{"compound": "AuCu3-type YSn3", "method": "r2SCAN", "remark": "doubtful", "density of states within about 0.4 eV of the Fermi level [states/eV per atom]": 0.445}
{"compound": "orthorhombic Ti3HfSi4", "space_group": "Pmmm, orthorhombic", "method": "PBEsol", "energy of formation [eV per atom]": -0.58}
{"compound": "tetragonal TiNbO4", "space_group": "P-4m2, tetragonal", "system": "lattice fixed to that of ScNbO4", "method": "PBEsol", "mean distance to the nearest neighbour [Å]": 1.965, "mean distance from the Ti site to its 4 nearest neighbours [Å]": 1.969}
{"compound": "defect chalcopyrite CdIn2Se4", "space_group": "I-4", "method": "PBEsol", "hole mass (harmonic mean over directions) [m_e]": 0.216}
{"compound": "tetragonal MgCu2SnTe4", "space_group": "I-4, tetragonal", "system": "-0.5% uniaxial deformation along [001]", "method": "PBEsol", "volume [Å³ per atom]": 29.2}
{"compound": "orthorhombic HfNbTi2O8", "space_group": "Cmm2, orthorhombic", "system": "at p = 10 GPa", "method": "LDA", "net moment [μB per atom]": 0.00}
{"compound": "B4 MgSe", "method": "LDA", "energy of formation [eV per atom]": -1.28, "measured": "MgSe (phase not stated): formation enthalpy = -272.9 kJ/mol"}
{"compound": "cubic BP", "method": "r2SCAN+rVV10", "theoretical smallest direct gap [eV]": 3.645, "measured": "BP (F-43m): smallest direct gap = 4.25 eV (film, photo- and electroreflectance)"}
{"compound": "hexagonal InAu2Sb", "space_group": "P-6m2, hexagonal", "system": "lattice fixed to that of InCu2Sb", "method": "PBE", "mean distance to the nearest neighbour [Å]": 2.638, "mean distance from the Au site to its 8 nearest neighbours [Å]": 2.689}
{"compound": "monoclinic GeSi2O6", "space_group": "C2, monoclinic", "system": "+1% (010) biaxial strain", "method": "PBE", "strain normal to the (010) plane [%]": -0.328}
{"compound": "monoclinic Ge2STe", "space_group": "Pm, monoclinic", "system": "+0.8% (100) biaxial strain", "method": "HSE06", "theoretical smallest direct gap [eV]": 0.528}
{"compound": "tetragonal Ba2MnCrO6", "space_group": "P4/mmm, tetragonal", "method": "AM05+U", "remark": "not the ground state", "density of states within about 0.2 eV of the Fermi level [states/eV per atom]": 0.402, "spin polarisation near the Fermi level [%]": 97.41, "largest spin moment on one atom [μB]": 3.342}